First-principles data

chalcocyanite (copper sulfate), neutral vacancy on the Cu sublattice (V_{Cu}), 48 atoms per supercell
functional: DFT-r2SCAN
remark: not the ground state
theoretical electronic gap between occupied and empty levels: 0.000 eV

Ta2TiFe3As3 [Amm2]
functional: DFT-PBEsol
magnetic moment: 0.09 μB per atom

ordered Hf₁.₅Ti₀.₅Pt₃ [Amm2]
functional: DFT (LDA)
remark: doubtful: it includes the strain energy of another functional's geometry
mixing energy relative to Hf₂Pt₃ and Ti₂Pt₃ in the I4/mmm structure: 5.932 meV atom⁻¹

Co5 Mo1 Ti6 [Cmmm], (010) surface plane, film thickness 18.8 Å
functional: r2SCAN+rVV10
average DOS within approximately ±0.2 eV of the Fermi level: 0.779 states/eV per atom

Cd3 Mg1 S3 Se1 [Cm]
functional: r2SCAN+rVV10
remark: doubtful: it includes the strain energy of another functional's geometry
E_f: -1.01 eV atom⁻¹

Fe1 Ir4 Zn1 [P4/mmm]
functional: DFT-r2SCAN
remark: not the ground state; doubtful; without LO-TO splitting
highest phonon wavenumber at q = 0 (without LO–TO splitting): 248 cm⁻¹

C3 Mo4 [R3m], (11-20) surface plane, film thickness 6.0 Å
functional: DFT-HSE06
average DOS within approximately ±0.2 eV of the Fermi level: 0.384 states/eV per atom

ZrIrAs [P31m], Si substituting for As (next to 3 Ir and 6 Zr), 1 in 9
functional: DFT-HSE06
remark: doubtful: the average over energy may be far from the value at the Fermi level itself, and can even change the other way
average DOS within approximately ±0.4 eV of the Fermi level: 0.426 states/eV per atom

C2 Ge1 Ti4 Zn1 [P-6m2], (11-20) surface plane, film thickness 7.6 Å
functional: DFT-r2SCAN
work function Φ: 3.37 eV

P1 S2 Zr2 [R-3m], nanosheet, 1L
functional: r2SCAN+D3(BJ)
cleaving energy: 0.40 J m⁻²

Cd5 S5 Te1 Zn1 [P3m1], Ag replacing Cd (Ag_{Cd}) (site 3 of 5), on 1 of 20 sublattice sites
functional: r2SCAN+D3(BJ)
substitution energy E_sub: 1.75 eV

Ba5 O15 Ta4 [P-3m1], Na replacing Ta (Na_{Ta}) (3-fold site), on 1 of 4 sublattice sites
functional: SOGGA
remark: doubtful
theoretical largest spacing between adjacent energy levels near the Fermi level: 1.264 eV
expt.: undoped Ba5 O15 Ta4 (P-3m1): band gap = 4.5 eV (powder, diffuse reflectance)

Sc2 Zn1 [I4/mmm], (100) surface plane, film thickness 8.1 Å
functional: DFT (LDA)
average DOS within approximately ±0.2 eV of the Fermi level: 1.337 states/eV per atom

Ba1 Mn2 O5 Sr1 [P4/mmm], Ni replacing Mn (Ni_{Mn}), on 1 of 8 sublattice sites
functional: PBEsol+DMFT
remark: not the ground state
max. long-lived d moment (PM state): 3.747 Bohr magnetons
largest instantaneous d-electron local moment: 3.857 Bohr magnetons

K1 Sc1 Se1 Te1 [R3m], (11-20) surface plane, film thickness 4.1 Å
functional: DFT-HSE06
E_vac − E_CBM: 2.55 eV

rhombohedral Sb2Te3 [R-3m], Ga substituting for Sb, 1 in 14
functional: r2SCAN+D3(BJ)-ATM+SOC
remark: doubtful: it includes the strain energy of another functional's geometry
substitution energy E_sub: -0.06 eV

KBO₂ (potassium metaborate) [R-3c], neutral vacancy on the B sublattice (V_{B}), 48 atoms per supercell
functional: r2SCAN+D4
theoretical electronic gap between occupied and empty levels: 1.696 eV

O6 Sc1 Y3 [Cmc2₁], Hf replacing Sc (Hf_{Sc}), on 1 of 4 sublattice sites
functional: DFT-PBEsol
total spin magnetic moment of the cell: 0.986 Bohr magnetons
maximum spin magnetic moment on a single atom: 0.082 Bohr magnetons

Ga1 La3 O1 [C2/m]
functional: DFT-PBEsol
E_f: -1.33 eV atom⁻¹

ordered InSe₀.₁₂₅S₀.₈₇₅ [R3m]
functional: HSE06+D3
average volume per atom: 27.5 A^3/atom

C1 Ga1 Mn1 Ti1 [P-6m2], Si replacing C (Si_{C}), on 1 of 8 sublattice sites
functional: DFT-r2SCAN
remark: doubtful
spin polarisation in the vicinity of the Fermi level: 5.64 %
total spin magnetic moment of the cell: 18.03 Bohr magnetons

hexagonal tantalum disilicide, (11-20) surface plane, film thickness 10.3 Å
functional: HSEsol
average DOS within approximately ±0.2 eV of the Fermi level: 0.322 states/eV per atom

Cd3 S3 Te1 Zn1 [P3m1]
functional: PET-OMAD-S+D3(BJ) (machine-learned potential)
C44: 12.51 GPa
polycrystalline Poisson's ratio ν (Hill average): 0.386
isotropic aggregate VP: 3.879 km s⁻¹
polycrystalline transverse sound velocity: 1.669 km s⁻¹
elastic-constant Debye temperature TD: 193.1 K

V4Mo5 [I4/mmm], (110) surface, 12.9 Å film
functional: r2SCAN+SOC
remark: doubtful: it includes the strain energy of another functional's geometry
E_surf: 2.85 J m⁻²